Simulation summary

Sr2YbNbO6 [P21/c]; DFT (LDA); spin magnetic moment of Yb: 0.81 μB
Yb₂Ti₂O₇ (ytterbium titanate) [#227]; r2SCANh; spin magnetic moment of Yb: 0.95 μB; vs measured: ordered moment = 0.87 μB (for Yb, neutron powder diffraction)
YbKSiS₄ [#4]; B3LYP; spin magnetic moment of Yb: 0.89 μB
NaCl-type ytterbium arsenide; PBE+D3; spin magnetic moment of Yb: 0.00 μB; vs measured: ordered moment = 0.85 μB (rock salt, for Yb, earlier experiment)
CdYb₂S₄ thiospinel; DFT-PBE; spin magnetic moment of Yb: 0.48 μB
CuYb₂BaO₅ [#62]; revPBE+D3; spin magnetic moment of Yb: 0.70 μB; spin magnetic moment of Cu: 0.29 μB
double perovskite TaYbBa₂O₆; B3LYP; spin magnetic moment of Yb: 0.98 μB
monoclinic potassium ytterbium tungstate; r2SCAN+D3; spin magnetic moment of Yb: 0.96 μB
AgYbGe [#189]; HSEsol; spin magnetic moment of Yb: 0.00 μB; vs measured: ordered moment = 1.62 μB (for Yb, neutron diffraction)
Fe₂YbO₄ [#166]; vdW-DF2; spin magnetic moment of Yb: 0.56 μB; spin magnetic moment of Fe: 3.37 μB; spin magnetic moment of O: 0.17 μB